Calculated properties

rock-salt LaP (Fm-3m); r2SCAN+rVV10; volume 27.7 Å³/atom; vs observed: volume 27.18 Å³/atom (diffraction)
monoclinic ordered Ge0.125Si0.875C (Pm); DFT-r2SCAN; net magnetic moment 0.00 μB/atom
cubic La3Y (111) surface (Pm-3m); DFT-PBE; surface energy 0.78 J/m2
Ruddlesden–Popper NaYTiO4 (P-421m), V_{Na} defect; the study of a defect (r2SCAN+rVV10, against HSE06's band edges); defect's formation energy in mid-gap, under the growth that favours it 1.06 eV
orthorhombic Ba2ZnAs2 (Ibam); r2SCAN+rVV10; volume 30.2 Å³/atom; vs observed: volume 30.14 Å³/atom (200 K, diffraction)
CuMnO2 (C2/m); r2SCAN+U; largest atomic moment 3.39 μB; magnetisation 0.00 T; lead of parallel spins over the best other order -26 meV per magnetic atom; vs observed: ordered moment 3.03 μB (for Mn, roughly, at 4 K, by neutron diffraction, on a powder)
Tb5Ni2Te2 (Cmcm); DFT-r2SCAN; formation energy -0.77 eV/atom
rhombohedral ordered Cs0.5Li0.5ZrS2 (R-3m); DFT-PBE; density 4.36 g/cm³; energy above competing phases 73 meV/atom; cohesive energy 4.87 eV/atom; states at Fermi level 0.40 per eV per atom